| crystal | space group | case | measured | theory | remark | volume [Å³ per atom] |
|---|---|---|---|---|---|---|
| SnGe2S3 | Cm | - | - | PET-OMAD-S (machine-learned potential) | - | 21.1 |
| Al2GaSb2As | #156 | - | - | SevenNet-l3i5 (machine-learned potential) | - | 28.2 |
| SnTaCa2O6 | #123 | - | - | PBE | - | 13.7 |
| Zn3MgS2Se2 | #156 | - | - | PET-OMAD-S (machine-learned potential) | - | 21.6 |
| zincblende BP | - | - | volume = 11.68 Å³/atom (diffraction) | PBE | - | 11.7 |
| Al2ScLaO6 | #44 | - | - | SevenNet-l3i5 (machine-learned potential) | - | 10.5 |
| MoWCr2N4 | #156 | under biaxial strain of -2% in the (0001) plane | - | SevenNet-l3i5 (machine-learned potential) | - | 9.1 |
| Ba2SrCaTi4O12 | I4/mmm | +1% biaxial strain in the (110) plane | - | PET-OMat-S (machine-learned potential) | - | 12.7 |
| Ni6PtRuSi8 | #6 | - | - | PBEsol | - | 12.5 |
| SnSi2O6 | #15 | - | - | SevenNet-0 (machine-learned potential) | - | 12.6 |
| Ge2Si | #156 | - | - | GFN1-xTB (tight binding) | - | 23.5 |
| ordered MoSe0.5Te1.5 | #11 | - | - | rev-vdW-DF2 | - | 24.6 |
| ordered Cd0.5Hg0.5Te | #187 | pressure: 0.5 GPa | - | PBE | - | 35.2 |
| BaS | #194 | +1.6% [1-100] uniaxial strain | unstrained BaS (Fm-3m): volume = 32.58 Å³/atom (diffraction) | PET-OMat-S (machine-learned potential) | - | 34.1 |
| TiPt | #123 | - | TiPt (Pm-3m): volume = 16.26 Å³/atom (diffraction) | MACE-MPA-0 (machine-learned potential) | - | 15.9 |
| ordered GaSe0.5S0.5 | #187 | - | - | revPBE+D3(BJ) | - | 22.5 |
| ZnCd4SeS4 | #8 | - | - | PBEsol | - | 24.0 |
| CaAgGe | P-62m | - | - | PET-OMAD-S (machine-learned potential) | - | 20.7 |
| SnZn2GeN4 | #7 | pressure: 7.5 GPa | - | r²SCAN+D3(BJ) | - | 11.8 |
| InTi2C MAX phase | - | under biaxial strain of -0.75% in the (11-20) plane | - | PBEsol | - | 14.5 |
| CsGeI3 | P4/mbm | - | CsGeI3 (R3m): volume = 42.79 Å³/atom (293 K, diffraction) | PET-OMat-S+D3(BJ) (machine-learned potential) | - | 41.2 |
| cubic TiSrO3 | #221 | -4.5% [111] uniaxial strain | unstrained TiSrO3 (Pm-3m): volume = 11.91 Å³/atom (diffraction) | MACE-MPA-0 (machine-learned potential) | - | 12.0 |
| Au2PdPt | #10 | +0.5% [001] uniaxial strain | - | PBE | - | 16.6 |
| AlFeLa2O6 | #123 | - | - | PET-OMat-S (machine-learned potential) | - | 11.3 |
| Al5Cu3 | #6 | -1% [100] uniaxial strain | - | EAM (force field) | - | 15.0 |
| CoNi | Imma | - | - | MACE-MPA-0 (machine-learned potential) | - | 11.0 |
| rhombohedral TaBiBa2O6 | - | under biaxial strain of +1.6% in the (10-10) plane | - | PBE | doubtful: the cells may differ in a second way, such as a distortion that only some of them made, so their differences needn't come from the stated change | 16.3 |
| SnS2 | Imma | - | - | PBE+D3(BJ) | - | 23.2 |
| Ag2CuSn | P3m1 | - | - | PBE | - | 18.7 |
| Al3P2As | #164 | under biaxial strain of +1% in the (0001) plane | - | r²SCAN | - | 17.0 |
| W3NbC2N2 | #25 | under biaxial strain of -2% in the (001) plane | - | PBEsol | - | 10.1 |
| Zr2FeBiTe2 | P-4m2 | +3% biaxial strain in the (001) plane | - | PBEsol | - | 22.9 |